Calculated properties

When BaZnOS (space group #63) (single point on the r2SCAN geometry) is calculated with HISS, the calculated band gap is 3.87 eV. When it is measured, the optical gap is 3.9 eV (give or take 0.3, at an unstated temperature, by diffuse-reflectance spectroscopy). We ran GGA-PBE on Cs2Ba3(P2O7)2 (space group #19) and found that its calculated band gap is 4.76 eV. When TiBr2 (space group #164) is calculated with revPBE, the calculated band gap is 0.13 eV. When Ru2Ge3 (space group #116) is calculated with SCAN, the calculated band gap is 0.42 eV. Experimentally, Ru2Ge3 (P-4c2) has a band gap of 0.34 eV (tetragonal (high-temperature), high-temperature phase, from resistivity, resistivity vs temperature). When Ba2HgS5 (space group #62) (at the r2SCAN+rVV10 geometry) is calculated with evGW0, the calculated band gap is 3.49 eV. We ran SCAN on antifluorite Na2Se (space group #225) and found that its calculated band gap is 2.69 eV. We ran DD-RSH-CAM with spin-orbit coupling on Cs2Hg6S7 (space group #102) (at the r2SCAN+rVV10 geometry) and found that its calculated band gap is 1.95 eV. When Cs2Hg6S7 (P42nm) is measured, the band gap is 1.63 eV (tetragonal). When Tl4PbTe3 (space group #140) (at the r2SCAN+rVV10 geometry) is calculated with DD-r²SCANH (remark: without spin–orbit coupling, which may invert its bands), the calculated band gap is 0.55 eV. As measured, it has a band gap of 0.19 eV (tetragonal, single crystal, ellipsometry / UV-vis diffuse reflectance). When CsCdAuS2 (space group #67) (at the r2SCAN+rVV10 geometry) is calculated with CAM-B3LYP, the calculated band gap is 5.75 eV. Measurements on CsCdAuS2 (orthorhombic) find a band gap of 3.06 eV. We ran optB88-vdW on cubic TiBr4 and found that its calculated band gap is 2.57 eV. We ran r²SCAN+D4 on PbVO2(SeO3)F (space group #61) and found that its calculated band gap is 3.02 eV. As measured, PbVO2(SeO3)F (orthorhombic) has a band gap of 2.69 eV. We ran r²SCANh on α-CaSiN2 and found that its calculated band gap is 4.75 eV. As measured, CaSiN2 (Pbca) has an optical gap of 4.5 eV (at an unstated temperature, by diffuse reflectance). When β-Ba2TiO4 is calculated with r²SCANh, the calculated band gap is 5.62 eV. We ran an optimally tuned hybrid with spin-orbit coupling on orthorhombic BaBr2 (space group Pnma) (on the r2SCAN+rVV10 structure) and found that its calculated band gap is 6.69 eV. When Tl3VS4 (space group #217) (at the r2SCAN+rVV10 geometry) is calculated with HISS, the calculated band gap is 3.02 eV. Measurements on Tl3VS4 (I-43m) find a band gap of 1.8 eV. We ran HSE on C (space group Fd-3m) and found that its calculated band gap is 5.33 eV. Experimentally, it has a band gap of 5.4 eV (diamond, 300 K).